Simulation summary

## Nb₄C₃Hf in P6₃/mmc, no. 194
PBEsol results
V/N: 13.4 A^3/atom

## CuSn2ZnO4 in P4mm
r2SCAN+D3(BJ) results
V/N: 14.2 A^3/atom

## ZnHgI4 in P-4m2
r2SCAN+rVV10 results
V/N: 37.9 A^3/atom

## Ti₂SiGe in Pmmm, no. 47, 5 GPa
PET-MAD-S 1.6 (machine-learned potential) results
V/N: 14.6 A^3/atom

## SiGe in P3m1, no. 156
SevenNet-0 (machine-learned potential) results
V/N: 21.8 A^3/atom

## GaAl₂N₃ in P3m1, no. 156, +0.5% equibiaxial strain in (0001)
PBEsol results
V/N: 10.8 A^3/atom

## CdZnO₂ in P3m1, no. 156, -2% equibiaxial strain in (0001)
PBEsol results
V/N: 13.6 A^3/atom

## TiVGe₂ in Pmmm, no. 47
PET-MAD-S 1.6 (machine-learned potential) results
V/N: 15.1 A^3/atom

## YSc₂Al₃N₆ in Amm2, no. 38
PBEsol results
V/N: 10.6 A^3/atom

## ZrZn₃ in Pm-3m, no. 221
r²SCAN results
V/N: 16.4 A^3/atom

## Zr2HfGeO8 in Cm
r²SCAN results
V/N: 13.8 A^3/atom

## alpha-Sn
PBEsol results
V/N: 34.7 A^3/atom
observed: volume 34.19 Å³/atom (diffraction)